We ran PBEsol on Sc₄Al₃N₇ [R3m] and found that its formation energy is -1.69 eV/atom. When Y₂CoPdC [P4/mmm] is calculated with r²SCAN, the density of states within about 0.2 eV of the Fermi level is 0.446 states/eV per atom, the Drude plasma energy (mean over directions) is 4.589 eV, the Drude plasma energy (in the basal plane) is 3.610 eV, the Drude plasma energy (along c) is 6.092 eV, the resistivity times mean free path, ρλ (mean over directions) is 13.41 10⁻¹⁶ Ω m² and the resistivity times mean free path, ρλ (in the basal plane) is 20.63 10⁻¹⁶ Ω m². When CuInSiS4 [I-4] (+1% biaxial strain in the (001) plane, other dimensions held) is calculated with r²SCAN, the lowest optical phonon at the zone centre (negative if imaginary) is 83.55 cm⁻¹, the mean electronic relative permittivity is 6.207 and the long-wavelength refractive index (mean over directions) is 2.491. When Sc2FePd [P4/mmm] is calculated with OFR2, the density of states within about 0.4 eV of the Fermi level is 0.410 states/eV per atom. When C2HgN2S2 [P21/c] is calculated with HSE06+D3 (remark: without LO-TO splitting), the highest zone-center phonon is 2282 cm-1. When C2HgN2S2 (C2/m) is measured, the highest zone-centre phonon is 2112 cm⁻¹ (Raman spectroscopy). When RhPd2In3 [P4/mmm] is calculated with rVV10, the volume is 18.1 Å³/atom. When MgAg₂PbSe₄ [I-42m] is calculated with PBEsol, the volume is 27.5 Å³/atom. When WCu₄Al₃ [I4/mmm] is calculated with r²SCAN, the volume is 13.1 Å³/atom. We ran optB88-vdW on CoNi₃Pd₂ [P2/m] and found that its density of states within about 0.2 eV of the Fermi level is 1.369 states/eV per atom, its spin polarisation near the Fermi level is -74.72 % and its largest spin moment on one atom is 1.823 μB. When RhCoP [F-43m] is calculated with HSE06 (remark: without LO-TO splitting), the highest zone-center phonon is 373 cm-1. We ran PET-OMat-S (machine-learned potential) on MgPtPd2 [P4/mmm] and found that its formation energy is -0.52 eV/atom. We ran r²SCAN on Ba3SiSe5 [I4/mcm] and found that its density is 5.046 g/cm³, its mean distance to the nearest neighbour is 2.733 Å, its lattice constant a is 8.800 Å, its lattice constant c is 14.19 Å and its mean distance from the Se site to its first shell of neighbours is 2.929 Å. In experiments on Ba3SiSe5 (orthorhombic, Pnma), the density is 5.035 g/cm³ (calculated from X-ray cell).